Computed values

formula  symmetry  case  method  remark  result  experiment
europium(001) surface  Cmme  -  r2SCAN+rVV10  -  work function 2.90 eV  Eu (bcc, Im-3m): work function = 2.5 eV
intermetallic U₂Al(202̄1) surface  P6/mmm  -  r2SCAN meta-GGA  -  work function 3.39 eV  -
gallium titanium iridium fluoride Ga₇Ti₈IrF₄₈  P1̄  -  r2SCAN+U  the magnetic order is undecided  net moment 0.12 μB per atom  -
C1b SnAuMn(100) surface  -  -  r2SCAN meta-GGA  -  work function 4.43 eV  -
LuFe6Sn6  P6/mmm  -  DFT (PBEsol)  -  bulk modulus 123 GPa  -
intermetallic Nd₄NiGa₁₈  I4/mmm  -  r2SCAN meta-GGA  4f moments left out  net moment 0.00 μB per atom  -
CaIrIn5  P4/mmm  (112) surface  RPBE  on (112), next to Ir  energy of CH4's fragments side by side in RPBE 1.00 eV  -
niobium beryllium boride Nb₃Be₃B  Imm2  -  r2SCAN meta-GGA  -  density 6.29 g/cm³; energy above competing phases 30 meV/atom; cohesive energy 5.66 eV/atom; states at Fermi level 0.45 per eV per atom  -
KCu₄P₃O₁₂  P1̄  -  r2SCAN meta-GGA  -  largest atomic moment 0.71 μB; magnetisation 0.00 T; lead of parallel spins over the best other order -9 meV per magnetic atom  -
intermetallic ErPdPb  P6̄2m  H in an interstitial position  r2SCAN meta-GGA  4f moments left out  binding energy of one added H atom 0.55 eV; volume that one added H atom takes up 1.8 Å³; change of the cell's net moment with one H atom added 0.00 μB  -
BiKP₂S₆(001) surface  P2₁  -  r2SCAN+rVV10  -  surface energy 0.30 J/m²  -
boron subarsenide (B₆As)  -  -  r2SCAN meta-GGA  -  energy of formation -0.21 eV per atom  -
intermetallic Cd₇Ga  P6̄m2  -  r2SCAN meta-GGA  -  bulk modulus 47 GPa  -
Tb5Ni2Bi  I4/mcm  -  r2SCAN meta-GGA  -  energy of formation -0.51 eV per atom  -
NaCrSi2O6  C2/c  neutral Cr vacancy, Cr-rich  r2SCAN+U  -  defect formation energy 9.72 eV  -
antimony oxysulfide  P4/nmm  -  HSE06+D3  -  volume 19.1 Å³ per atom  Sb2OS2 (P-1): volume = 22.01 Å³/atom (diffraction)
magnesium gallium selenide Mg₃Ga₂Se₆  R3  -  r2SCAN+rVV10  -  bulk modulus 37 GPa  -
LiSrP  P63/mmc  -  the study of doping limits (r2SCAN, against HSE06's band edges)  -  n-type doping limit below the conduction-band bottom 0.04 eV; p-type doping limit above the valence-band top -0.43 eV  -
rubidium telluride Rb₂Te₂  Pbam  -  HSE06 hybrid DFT  -  calculated least direct gap 1.74 eV; calculated band gap with spin-orbit coupling 1.59 eV  -
Be8Al8MoSi7N24  P1  -  r2SCAN meta-GGA  -  density 3.45 g/cm³; energy above competing phases 89 meV/atom; cohesive energy 5.77 eV/atom  -
Sm₈Cs₈Ge₇SiSe₃₂  P1  -  HSEsol  -  energy of formation -1.35 eV per atom  -
MnPt2Al4  P4/mmm  elements: metals  r2SCAN meta-GGA  -  energy of the cheapest swap of two unlike atoms 1.64 eV  -
barium magnesium germanide BaMg₄Ge₂  P4₂/mnm  -  DFT (PBEsol)  -  density 3.80 g/cm³; energy above competing phases 31 meV/atom; states at Fermi level 0.37 per eV per atom  -
platinum germanide Pt₅Ge  C2/m  (011) face  r2SCAN meta-GGA  -  surface energy 1.57 J/m²  -